{"compound": "Sc₃Ga₅O₁₂", "space_group": "Ia3̄d, #230", "method": "HSE06+D3", "high-frequency dielectric constant": 3.90, "min ω_opt(Γ) [1/cm]": 90, "top of the phonon spectrum at Γ with the LO–TO correction applied [1/cm]": 822}
{"compound": "Li₃Ba₂NbN₄", "space_group": "C2/c, #15", "method": "r2SCANh", "high-frequency dielectric constant": 5.27, "min ω_opt(Γ) [1/cm]": 50, "top of the phonon spectrum at Γ with the LO–TO correction applied [1/cm]": 830}
{"compound": "hibonite (CaAl₁₂O₁₉)", "method": "r2SCAN0", "high-frequency dielectric constant": 2.92, "min ω_opt(Γ) [1/cm]": -93, "top of the phonon spectrum at Γ with the LO–TO correction applied [1/cm]": 957}
{"compound": "chalcopyrite BeGeP₂", "method": "r2SCANh", "high-frequency dielectric constant": 9.09, "min ω_opt(Γ) [1/cm]": 147, "top of the phonon spectrum at Γ with the LO–TO correction applied [1/cm]": 622}
{"compound": "Ca₂PbO₄", "space_group": "Pbam, #55", "method": "r2SCAN", "high-frequency dielectric constant": 4.27, "min ω_opt(Γ) [1/cm]": 77, "top of the phonon spectrum at Γ with the LO–TO correction applied [1/cm]": 580, "wavenumber of the lowest infrared-active vibration [1/cm]": 84, "static birefringence": 0.413}
{"compound": "YInSe₃", "space_group": "R3m, #160", "method": "r2SCAN", "high-frequency dielectric constant": 6.92}
{"compound": "ZnSe", "method": "r2SCAN", "high-frequency dielectric constant": 6.40, "min ω_opt(Γ) [1/cm]": 204, "top of the phonon spectrum at Γ with the LO–TO correction applied [1/cm]": 248, "mean infrared-active phonon frequency [1/cm]": 204, "lab value": "electronic permittivity 5.9"}
{"compound": "La₃WO₇", "space_group": "Pnma, #62", "method": "HSE06", "high-frequency dielectric constant": 4.83, "min ω_opt(Γ) [1/cm]": 52, "top of the phonon spectrum at Γ with the LO–TO correction applied [1/cm]": 765}